First-principles data

| formula | space group | system | functional | result | experiment |
|---|---|---|---|---|---|
| orthorhombic Pd5Al2 | No. 72 | - | DFT (r2SCAN) | computed band gap 0.00 eV | - |
| monoclinic La6Al11TaO28 | No. 5 | - | r2SCAN with the gap of HSE06, with independent particles | film extinction coefficient at 193 nm 0.11; real part of the film's complex refractive index at 193 nm 2.28 | - |
| SrY2O4 | Pnma | - | hybrid DFT (HSE06) | κph(300 K) along a from HSE06 Boltzmann transport calculations 2.77 W/mK; phononic thermal conductivity κph parallel to the crystallographic b axis at room temperature from the BTE at the HSE06 level 6.68 W/mK; κL along c at room temperature (HSE06, phonon BTE) 2.60 W/mK; mean free path above which phonons carry half of the heat at room temperature (Boltzmann transport, HSE06) 15.3 nm; isotopically pure mean κL at room temperature (HSE06, BTE) 4.03 W/mK; HSE06-BTE ratio of four-phonon to total scattering for heat-conducting modes at room temperature 12.6 % | thermal conductivity = 7.6 W/(m K) (polycrystal, 99% dense, 300 K, laser flash with DSC heat capacity), thermal conductivity = 7.6 W/(m K) (polycrystal, 300 K, 98.8% dense, laser flash) |
| monoclinic SrBON | No. 14 | - | DFT (r2SCAN) | mean atomic volume 12.8 Å3/atom | volume = 12.76 Å³/atom (diffraction) |
| C15 HfW2 | - | - | r2SCAN+rVV10 | enthalpy of formation -0.16 eV per atom | - |
| cubic Ho7S8 | No. 225 | - | r2SCAN with the coupling to phonons | γ (r2SCAN) 14.37 mJ/(mol K²) | - |
| rhombohedral LiCa4In3 | No. 155 | - | DFT (r2SCAN) | volumetric mass density 3.76 g cm⁻³; formation energy with respect to competing phases -13 meV/atom; cohesive energy (E_coh) 2.64 eV per atom; density of states at the Fermi level 0.18 per eV per atom | - |
| RbDyO2 | R-3m | (10-11) surface | DFT (r2SCAN) | surface formation energy 0.81 J/m² | - |
| Cu6TaNbTe8 | P-4m2 | wavelength: 270 | HSE06 with independent particles | HSE06 absorption coefficient at 270 nm 84.47 per μm; independent-particle optical dielectric constant from the HSE06 band structure 8.91 | - |
| rhombohedral La2Pt | No. 166 | - | DFT (r2SCAN) | volumetric mass density 7.80 g cm⁻³; formation energy with respect to competing phases 66 meV/atom; cohesive energy (E_coh) 5.37 eV per atom; density of states at the Fermi level 1.19 per eV per atom | - |
| tetragonal Ti3Tl | No. 139 | - | DFT (r2SCAN) | enthalpy of formation -0.06 eV per atom | - |
| rhombohedral Bi2GeSe4 | No. 166 | - | r2SCAN+D4 | computed smallest direct band-gap energy Eg,dir 0.73 eV | - |
| hexagonal MoRu7 | No. 187 | - | DFT (r2SCAN) | mean atomic volume 13.7 Å3/atom | - |
| monoclinic Cs5Bi2Sb2 | No. 12 | - | r2SCAN+rVV10 | mean atomic volume 46.5 Å3/atom | - |
| rhombohedral Fe4Co3Ge(10-11) | No. 166 | - | DFT (r2SCAN) | surface formation energy 1.77 J/m² | - |
| orthorhombic Y3GaO6 | No. 36 | - | r2SCAN+rVV10 | enthalpy of formation -3.50 eV per atom | - |
| cubic Tm2Mn2O7 | No. 227 | - | r2SCAN, quasi-harmonic to first order | mean linear thermal expansion coefficient at room temperature from r2SCAN 7.8 ×10⁻⁶ K⁻¹; r²SCAN mean coefficient of linear thermal expansion (CLTE) between 300 and 1000 K 9.2 ×10⁻⁶ K⁻¹; Grüneisen γ (300 K, r²SCAN) 1.76; isochoric temperature derivative of pressure at room temperature from r2SCAN 5.05 MPa/K | - |
| tetragonal ordered InSb0.5P0.5 | No. 122 | - | r2SCAN+rVV10 | magnetic moment 0.00 μ_B/atom | - |
| trigonal ordered AgIn0.5Ga0.5O2(10-10) | No. 164 | - | DFT (r2SCAN) | ionization potential 5.63 eV | - |
| monoclinic AgZnGaS3 | No. 9 | - | DFT (r2SCAN) | volumetric mass density 4.50 g cm⁻³; formation energy with respect to competing phases 21 meV/atom; cohesive energy (E_coh) 3.39 eV per atom | - |
| ikunolite (Bi4S3) | R-3m | - | r2SCAN+D4 | G 15 GPa; Young's modulus 38 GPa | - |
| tetragonal MnNi6As(101) | No. 123 | - | r2SCAN+rVV10 | vacuum work function 4.44 eV | - |
| tetragonal LiY2AlO | No. 123 | - | hybrid DFT (HSE06) | computed band gap 0.00 eV | - |
| monoclinic KH2PO3S | No. 8 | - | DFT (r2SCAN) | r2SCAN high-frequency relative permittivity 2.66 | - |